## rhombohedral molybdenum diboride
r²SCAN results
density: 7.14 g/cm³
energy above competing phases: -51 meV/atom
cohesive energy: 6.45 eV/atom
states at Fermi level: 0.30 per eV per atom
expt.: density 7.12 g/cm³ (rhomb); MoB2 (phase not stated): cohesive energy 6.448 eV per atom (derived from formation enthalpy at 298 K)

## LiTa3O8 (C2/c)
r2SCAN with the gap of HSE06, with independent particles results
highest principal refractive index at 633 nm: 2.22

## beta-gallium selenide, temperature: 300, bands: hse06, carriers: holes, doping: 19
AMSET without the carriers' screening of phonons (r2SCAN's bands fitted to HSE06's, with spin-orbit coupling) results
Seebeck coefficient with 10¹⁹ holes per cm³ at 300 K by AMSET: 233 μV/K
peak power factor with holes at 300 K by AMSET: 5.0 μW/(cm K²)
peak power factor with holes at 300 K by AMSET along the best axis: 11.1 μW/(cm K²)
ratio of the best axis's peak power factor with holes at 300 K by AMSET to the worst axis's at that doping: 5.9
peak figure of merit with holes at 300 K for an assumed lattice: 0.13

## thallium bismuth selenide (TlBiSe2) (R-3m)
r²SCAN results
bulk modulus: 40 GPa
expt.: bulk modulus 35.1 GPa (powder, equation of state under pressure)

## CuAlTeS (I212121)
r²SCAN results
energy of formation: -0.63 eV/atom

## magnesium metaborate (MgB2O4) (Pbcn)
r2SCAN+rVV10 results
density: 2.74 g/cm³
energy above competing phases: 64 meV/atom
cohesive energy: 6.39 eV/atom

## Sr2OsTaO6 (100) surface (C2/m)
r²SCAN results
surface energy: 1.35 J/m2

## CdZn4Se5 (I-4), temperature: 300
derived from AMSET without the carriers' screening of phonons (r2SCAN's bands fitted to HSE06's, with spin-orbit coupling), and from the phonons' Boltzmann equation (r2SCAN) results
peak figure of merit with electrons at 900 K for the lattice scaled from 300 K: 0.166

## SrCuScS3 (Cmcm), temperature: 300, mass of: Sr, mass: 137.3
Boltzmann equation in the hybrid HSE06, with Sr's mass set to 137.3 results
mean lattice thermal conductivity at 300 K by the Boltzmann equation in HSE06, with one element's mass changed: 2.56 W/(m K)
lattice thermal conductivity in its best direction at 300 K by the Boltzmann equation in HSE06, with one element's mass changed: 3.85 W/(m K)
lattice thermal conductivity in its worst direction at 300 K by the Boltzmann equation in HSE06, with one element's mass changed: 1.82 W/(m K)
ratio of the best direction's lattice thermal conductivity to the worst's at 300 K by the Boltzmann equation in HSE06, with one element's mass changed: 2.11
mean lattice thermal conductivity with one isotope of each element at 300 K by the Boltzmann equation in HSE06, with one element's mass changed: 2.57 W/(m K)
mean width of the phonons, as a share of their frequency, at 300 K by the Boltzmann equation in HSE06, with one element's mass changed: 2.60 %

## Li3Mg4Ni (P4/mmm), (210) surface, no spin
r²SCAN results
surface energy: 0.78 J/m2

## SmSbS (P4/nmm)
r²SCAN results
density: 6.78 g/cm³
energy above competing phases: -25 meV/atom
states at Fermi level: 0.07 per eV per atom

## Ca3RhC4 (111) surface (C2/m)
r²SCAN results
work function: 2.75 eV

## Zr5N2 (201) surface (C2/c)
r²SCAN results
work function: 2.93 eV

## Cs2HgAsBr6 (311) surface (Fm-3m)
r2SCAN+rVV10 results
surface energy: 0.18 J/m2

## Ca2Co4Ge3P (P4mm)
r2SCAN+rVV10 results
energy of formation: -0.53 eV/atom

## Ca3Ta2O8 (I41/a)
r²SCAN results
volume: 13.1 Å³/atom

## Mg6Rh5 (I4/mmm)
r²SCAN results
net moment: 0.00 μB/atom

## CuHg2GaS4 (I-42m)
r2SCAN+rVV10 results
volume: 21.7 Å³/atom

## Mg2Ge3O8 (P4332), temperature: 300
r²SCAN results
lattice thermal conductivity in its best direction at 300 K by the Boltzmann equation in r2SCAN: 12.23 W/(m K)
mean lattice thermal conductivity with one isotope of each element at 300 K by the Boltzmann equation in r2SCAN: 12.37 W/(m K)
share of the heat-carrying phonons' scattering that is by four-phonon collisions at 300 K by the Boltzmann equation in r2SCAN: 2.4 %
free path beyond which half of the heat is carried at 300 K by the Boltzmann equation in r2SCAN: 143.6 nm
lattice thermal conductivity along a at 300 K by the Boltzmann equation in r2SCAN: 12.23 W/(m K)
lattice thermal conductivity along b at 300 K by the Boltzmann equation in r2SCAN: 12.23 W/(m K)

## NbVO4 (P21/c)
r2SCAN+U results
largest atomic moment: 1.46 μB
magnetisation: 0.00 T

## BaMn2Sb2 (I4/mmm)
r²SCAN results
density: 5.78 g/cm³
energy above competing phases: -88 meV/atom
cohesive energy: 3.47 eV/atom

## La2CoC (Immm)
r²SCAN results
calculated band gap: 0.00 eV

## cubic antiperovskite Ni3CuN
r²SCAN results
density: 8.30 g/cm³
energy above competing phases: -16 meV/atom
cohesive energy: 4.55 eV/atom
states at Fermi level: 0.65 per eV per atom

## wurtzite-derived zinc antimony nitride
r²SCAN results
density: 6.32 g/cm³
energy above competing phases: 64 meV/atom
cohesive energy: 3.29 eV/atom